Calculated properties

According to hybrid DFT (HSE06), Ca2NiWO6 [P21/c] has a lattice parameter a of 5.387 angstrom, a b of 5.546 angstrom, a lattice parameter c of 9.354 angstrom, a theoretical density of 6.063 g/cc, a mean nearest-neighbour distance of 2.008 angstrom and a conventional-cell β of 124.8 °. Experiment gives it a = 5.403 Å (295 K, neutron powder diffraction, on the paper's own axes).
At the hybrid DFT (HSE06) level, NaLi2LaP2 [P-3m1] shows a lattice parameter a of 4.309 angstrom, a lattice parameter c of 7.090 angstrom, a theoretical density of 3.462 g/cc, a mean nearest-neighbour distance of 2.680 angstrom and a smallest interatomic separation of 2.574 angstrom.
According to DFT-PBEsol, ordered LiIn0.5Ga0.5S2 [I-4] has a lattice parameter a of 5.609 angstrom, a lattice parameter c of 10.70 angstrom, a theoretical density of 3.224 g/cc, a mean nearest-neighbour distance of 2.337 angstrom and an average distance d_avg from Li to the 4 nearest atoms of 2.415 angstrom.
At the DFT (r2SCAN) level, Ba3LaO4 [C2/m] shows a lattice parameter a of 12.76 angstrom, a b of 3.808 angstrom, a lattice parameter c of 6.682 angstrom, a theoretical density of 6.401 g/cc, a mean nearest-neighbour distance of 2.586 angstrom and a conventional-cell β of 100.7 °.
At the DFT (r2SCAN) level, S_C in α-ditantalum carbide (1 in every 9 substituted) shows a lattice parameter a of 3.144 angstrom, a lattice parameter c of 4.958 angstrom, an average distance from the dopant site to its 6 nearest neighbors of 2.328 angstrom and a relative change in volume per atom of 2.465 %.
According to DFT (r2SCAN), C_N (next to 4 Ti and 2 Zr) in ordered Zr0.25Ti0.75N [I4/mmm] (1 in every 16 substituted) has a lattice parameter a of 4.354 angstrom, a lattice parameter c of 8.667 angstrom, an average distance from the dopant site to its 6 nearest neighbors of 2.143 angstrom and a relative change in volume per atom of 0.515 %.
According to DFT (r2SCAN), Hf_Zr in Ca4Zr3TaN8 [R-3m] (1 in every 6 substituted) has a lattice parameter a of 6.533 angstrom, a lattice parameter c of 16.72 angstrom, an average distance from the dopant site to its 6 nearest neighbors of 2.234 angstrom and a relative change in volume per atom of -0.263 %.
At the DFT (r2SCAN) level, Ti_Sc in LaScAl2 [Fm-3m] (1 in every 8 substituted) shows a lattice parameter a of 7.171 angstrom, an average distance from the dopant site to its 8 nearest neighbors of 3.033 angstrom and a relative change in volume per atom of -0.933 %.
At the DFT (r2SCAN) level, In_V in Rb2VCl5Br [I4mm] (1 in every 4 substituted) shows a lattice parameter a of 7.136 angstrom, a lattice parameter c of 10.17 angstrom, an average distance from the dopant site to its 6 nearest neighbors of 2.554 angstrom and a relative change in volume per atom of 2.255 %.
At the DFT (r2SCAN) level, platinum (Pt) [I4/mmm] shows a lattice parameter a of 3.378 angstrom and a lattice parameter c of 2.712 angstrom.
According to r²SCAN+D3(BJ), HfTaS2Se2 [P2/m] has a lattice parameter a of 6.093 angstrom, a b of 3.532 angstrom, a lattice parameter c of 6.147 angstrom, a theoretical density of 7.300 g/cc, a mean nearest-neighbour distance of 2.527 angstrom and an average distance d_avg from S to the 3 nearest atoms of 2.499 angstrom.
According to DFT (r2SCAN), Mo2Ru3Co3 [P-6m2] has a lattice parameter a of 5.306 angstrom and a lattice parameter c of 4.176 angstrom.
At the DFT-PBEsol level, MnCo [Pmma] shows a lattice parameter a of 3.882 angstrom, a b of 2.412 angstrom, a lattice parameter c of 4.268 angstrom, a theoretical density of 9.460 g/cc, a mean nearest-neighbour distance of 2.391 angstrom and an average distance d_avg from Co to the 12 nearest atoms of 2.419 angstrom.
According to DFT (r2SCAN), ScPt6In [P4/mmm] has a lattice parameter a of 4.005 angstrom and a lattice parameter c of 7.987 angstrom.
At the DFT (r2SCAN) level, Ba5RhAu2 [Pbam] shows a lattice parameter a of 9.235 angstrom, a b of 13.66 angstrom, a lattice parameter c of 4.727 angstrom, a theoretical density of 6.590 g/cc, a mean nearest-neighbour distance of 3.154 angstrom and a smallest interatomic separation of 3.004 angstrom.
According to DFT (r2SCAN), SrSnZnSb2 [Cmc21] has a lattice parameter a of 4.722 angstrom, a b of 17.25 angstrom, a lattice parameter c of 7.338 angstrom, a theoretical density of 5.726 g/cc, a mean nearest-neighbour distance of 2.928 angstrom and an average distance d_avg from Zn to the 4 nearest atoms of 2.787 angstrom.
At the DFT (r2SCAN) level, Sc3Pd2Zn [P4/mmm] shows a lattice parameter a of 3.317 angstrom, a lattice parameter c of 9.826 angstrom, a theoretical density of 6.343 g/cc, a mean nearest-neighbour distance of 2.854 angstrom and a smallest interatomic separation of 2.848 angstrom.
According to DFT (r2SCAN), Pt2Si3 [P63/mmc] has a lattice parameter a of 3.910 angstrom, a lattice parameter c of 12.02 angstrom, a theoretical density of 9.904 g/cc, a mean nearest-neighbour distance of 2.463 angstrom and a smallest interatomic separation of 2.420 angstrom. Experimentally, Pt2Si3 (P63/mmc) has a = 3.841, c = 11.924 Å (film, X-ray diffraction).
According to DFT (r2SCAN), Cd3Zn5Se4Te4 [R3m] has a lattice parameter a of 4.275 angstrom and a lattice parameter c of 84.68 angstrom.
According to r²SCAN+D3(BJ), H3OBr [R3m] has a lattice parameter a of 5.033 angstrom. Experimentally, it has a = 5.058 Å (single crystal, 91 K, hexagonal axes, X-ray diffraction).
At the hybrid DFT (HSE06) level, Cu substituting for Ag in MgAg2SiSe4 [I-42m] (10% Cu) shows a lattice parameter a of 5.771 angstrom, a lattice parameter c of 11.99 angstrom, an average distance from the dopant site to its 4 nearest neighbors of 2.470 angstrom and a relative change in volume per atom of -1.253 %.
According to DFT (r2SCAN), ordered LaSe0.8S0.2 [I4/mmm] has a lattice parameter a of 4.290 angstrom, a lattice parameter c of 30.31 angstrom, a theoretical density of 6.205 g/cc, a mean nearest-neighbour distance of 3.001 angstrom and a smallest interatomic separation of 2.926 angstrom.
At the DFT (r2SCAN) level, CrVO4-type PVO4 [Cmcm] (remark: not the ground state) shows a lattice parameter a of 5.226 angstrom, a b of 7.791 angstrom and a lattice parameter c of 6.341 angstrom. In the lab, it shows a = 5.232, b = 7.774, c = 6.285 Å (diffraction, on the paper's own axes).
At the r²SCAN+D3(BJ) level, Cl_Se (site 3 of 5) in ordered HfPtSe2.5Te1.5 [Pm] (1 in every 10 substituted) shows a lattice parameter a of 6.277 angstrom, a b of 3.782 angstrom, a lattice parameter c of 12.74 angstrom, an average distance from the dopant site to its 3 nearest neighbors of 2.830 angstrom and a relative change in volume per atom of 0.111 %.
According to DFT (r2SCAN), Hf2FePdCu2Al2 [Pmm2] has a lattice parameter a of 4.371 angstrom, a b of 4.371 angstrom and a lattice parameter c of 6.288 angstrom.
At the DFT (r2SCAN) level, a bromine atom occupying an arsenic lattice site in B3 aluminum arsenide (1/27 substitution) shows a lattice parameter a of 5.688 angstrom, an average distance from the dopant site to its 4 nearest neighbors of 2.750 angstrom and a relative change in volume per atom of 0.527 %.
According to hybrid DFT (HSE06), ordered AlP0.8Sb0.2 [Cm] has a lattice parameter a of 13.14 angstrom, a b of 3.966 angstrom, a lattice parameter c of 9.714 angstrom, a theoretical density of 2.869 g/cc, a mean nearest-neighbour distance of 2.396 angstrom and a conventional-cell β of 119.5 °.
At the DFT (r2SCAN) level, Sn_In in InGa3BP5 [R3m] (1 in every 7 substituted) shows a lattice parameter a of 3.799 angstrom, a lattice parameter c of 47.00 angstrom, an average distance from the dopant site to its 4 nearest neighbors of 2.471 angstrom and a relative change in volume per atom of -0.039 %.
According to DFT (r2SCAN), Rh_Zn in ilmenite zinc tin trioxide (1 in every 8 substituted) has a lattice parameter a of 5.321 angstrom, a lattice parameter c of 14.07 angstrom and a relative change in volume per atom of 0.862 %.
According to DFT (r2SCAN), Pb_Sc (site 1 of 3) in ordered Sc0.5In0.5N [P3m1] (1 in every 9 substituted) has a lattice parameter a of 3.576 angstrom, a lattice parameter c of 16.53 angstrom, an average distance from the dopant site to its 4 nearest neighbors of 2.322 angstrom and a relative change in volume per atom of 2.691 %.
At the DFT (r2SCAN) level, Sn_Al in BaZn3Al4 [P4/mmm] (1 in every 16 substituted) shows a lattice parameter a of 4.406 angstrom, a lattice parameter c of 8.451 angstrom, an average distance from the dopant site to its 9 nearest neighbors of 2.951 angstrom and a relative change in volume per atom of 1.486 %.
According to DFT-PBEsol, gadolinium digermanate (Gd2Ge2O7) [P1] has a lattice parameter a of 6.745 angstrom, a b of 6.754 angstrom and a lattice parameter c of 6.894 angstrom.